Calculated properties

| Formula | Space group | Case | Theory | Result | lab value |
|---|---|---|---|---|---|
| LuPb2AsSe6 | No. 123 | - | GGA-PBE | volume 29.6 Å³ per atom | - |
| ω-Hf | - | - | MACE-MPA-0 (machine-learned potential) | volume 22.3 Å³ per atom | Hf (P63/mmc): volume = 22.35 Å³/atom (diffraction) |
| Cd2SeTe | No. 123 | - | LDA | calculated band gap 0.00 eV | - |
| NaCl-type HfC | - | - | PET-MAD-S 1.6 (machine-learned potential) | volume 12.5 Å³ per atom | - |
| Ru | No. 225 | - | GGA-PBE | elastic constant C44 249.3 GPa; Poisson's ratio (Hill average) 0.247; longitudinal speed of sound in a polycrystal 6.827 km/s; transverse speed of sound in a polycrystal 3.955 km/s; elastic Debye temperature 544.1 K | Ru (P63/mmc): longitudinal speed of sound = 6530 m/s, or 6.53 km/s, Debye temperature = 600 K (0 K); Ru (hcp, P63/mmc): Poisson's ratio = 0.25, transverse speed of sound = 3740 m/s |
| Ba3IrCr2O9 | No. 194 | - | PBE+U | magnetic moment 0.00 μB per atom | - |
| alpha-quartz SiO2 | - | -2% uniaxial strain along [0001] | MACE-MPA-0 (machine-learned potential) | energy relative to the unstrained cell 1.504 meV/atom; uniaxial stress, positive in tension -1.779 GPa | - |
| LaAgZn | No. 187 | +2% uniaxial strain along [11-20] | GGA-PBE | lattice constant c 3.643 Å; density 7.198 g/cm³; mean distance to the nearest neighbour 2.910 Å; shortest distance from La to its first shell of neighbours 3.273 Å; longest distance from La to its first shell of neighbours 3.643 Å; mean transverse strain -0.818 % | - |
| SbIn2Bi3 | No. 187 | - | PET-OMAD-S (machine-learned potential) | volume 30.6 Å³ per atom | - |
| Mo | No. 229 | - | GGA-PBE | volume 15.9 Å³ per atom | volume = 15.58 Å³/atom (diffraction) |
| Pt2CuAl | No. 119 | - | GGA-PBEsol | formation energy -0.55 eV per atom | - |
| LaScO3 | No. 156 | - | MACE-MPA-0 (machine-learned potential) | volume 14.3 Å³ per atom | LaScO3 (Pnma): volume = 13.31 Å³/atom (diffraction) |
| FeBr2 | - | sheet | HSE | largest spin moment on one atom 3.639 μB | - |
| Fe4PtNi3 | No. 123 | - | PET-OMat-S (machine-learned potential) | bulk modulus 169 GPa | - |
| NbHg6 | No. 225 | - | GGA-PBEsol | volume 22.5 Å³ per atom | - |
| InGaAl2Se6 | Cm | +1.2% biaxial strain in the (001) plane | PET-MAD-S 1.6+D3(BJ) (machine-learned potential) | volume 27.7 Å³ per atom | - |